Calculated properties

Compound & Space group & Case & Theory & Result & expt. \\
\hline
rhombohedral Bi$_2$O$_6$SiZn & No. 146 & - & GGA-PBEsol & D$_{calc}$ 8.825 g cm⁻³; average nearest-neighbor distance ⟨d$_{NN}$⟩ 1.935 Å; lattice parameter along the a axis 5.445 Å; lattice parameter c 13.35 Å; average distance from the Si site to its 6 nearest neighbors 1.815 Å & - \\
tetragonal Cu$_3$MgS$_4$ & No. 99 & - & rev-vdW-DF2 & D$_{calc}$ 3.924 g cm⁻³; average nearest-neighbor distance ⟨d$_{NN}$⟩ 2.349 Å; lattice parameter along the a axis 6.353 Å; lattice parameter c 3.598 Å; average distance from the Mg site to its 8 nearest neighbors 2.837 Å & - \\
indium(III) arsenide & - & -2% [001] uniaxial strain & GGA-PBEsol & D$_{calc}$ 5.617 g cm⁻³; average nearest-neighbor distance ⟨d$_{NN}$⟩ 2.632 Å; shortest As–neighbor distance in the first coordination shell 2.632 Å; distance from As to its farthest first-shell neighbor 2.632 Å; mean lateral strain ε$_{lat}$ 0.744 % & unstrained InAs (F-43m): density 5.68 g/cm³ (300 K) \\
hexagonal palladium(II) selenide & No. 186 & - & r²SCAN & D$_{calc}$ 7.006 g cm⁻³; average nearest-neighbor distance ⟨d$_{NN}$⟩ 2.444 Å; lattice parameter along the a axis 3.740 Å; lattice parameter c 7.257 Å; smallest separation between any palladium atom and another atom 2.444 Å & PdSe (P42/m): density 7.8 g/cm³ \\
Mg2HgS3 & P3m1 & - & GGA-PBEsol & D$_{calc}$ 4.056 g cm⁻³; average nearest-neighbor distance ⟨d$_{NN}$⟩ 2.470 Å; lattice parameter along the a axis 4.061 Å; lattice parameter c 19.80 Å; average distance from the Mg site to its 4 nearest neighbors 2.461 Å & - \\
FeCoMn2 & F-43m & - & GGA-PBE & D$_{calc}$ 8.172 g cm⁻³; average nearest-neighbor distance ⟨d$_{NN}$⟩ 2.457 Å; lattice parameter along the a axis 5.673 Å; average distance from the Mn site to its 8 nearest neighbors 2.457 Å & - \\
rhombohedral CdMgSe$_5$Zn$_3$ & No. 160 & - & GGA-PBE & D$_{calc}$ 4.761 g cm⁻³; average nearest-neighbor distance ⟨d$_{NN}$⟩ 2.515 Å; lattice parameter along the a axis 4.149 Å; lattice parameter c 51.09 Å; average distance from the Se site to its 4 nearest neighbors 2.547 Å & - \\
tetragonal Al$_2$CuRu & No. 123 & - & LDA & D$_{calc}$ 7.102 g cm⁻³; average nearest-neighbor distance ⟨d$_{NN}$⟩ 2.544 Å; lattice parameter along the a axis 3.021 Å; lattice parameter c 5.601 Å; average distance from the Cu site to its 14 nearest neighbors 2.734 Å & - \\
cubic GaMn$_3$ & No. 225 & +4.5% [110] uniaxial strain & GGA-PBEsol & D$_{calc}$ 8.248 g cm⁻³; average nearest-neighbor distance ⟨d$_{NN}$⟩ 2.463 Å; shortest Mn–neighbor distance in the first coordination shell 2.462 Å; distance from Mn to its farthest first-shell neighbor 2.513 Å; mean lateral strain ε$_{lat}$ -1.253 % & unstrained GaMn3 (tetragonal, I4/mmm): density 7184 kg/m³ (300 K, from X-ray cell) \\
NaGaSSe & R3m & - & PBE+D3(BJ) & D$_{calc}$ 3.600 g cm⁻³; average nearest-neighbor distance ⟨d$_{NN}$⟩ 2.606 Å; lattice parameter along the a axis 3.555 Å; lattice parameter c 25.76 Å; average distance from the Na site to its 4 nearest neighbors 2.882 Å & - \\
LaBiGa2S6 & P4/mmm & - & GGA-PBEsol & D$_{calc}$ 5.479 g cm⁻³; average nearest-neighbor distance ⟨d$_{NN}$⟩ 2.536 Å; lattice parameter along the a axis 4.689 Å; lattice parameter c 9.371 Å; average distance from the Bi site to its 12 nearest neighbors 3.306 Å & - \\
Cs2PdC2 & P-3m1 & - & GGA-PBEsol & D$_{calc}$ 4.653 g cm⁻³; average nearest-neighbor distance ⟨d$_{NN}$⟩ 2.213 Å; lattice parameter along the a axis 5.580 Å; lattice parameter c 5.245 Å; average distance from the Cs site to its 12 nearest neighbors 3.627 Å & a = 5.633 Å (X-ray powder diffraction) \\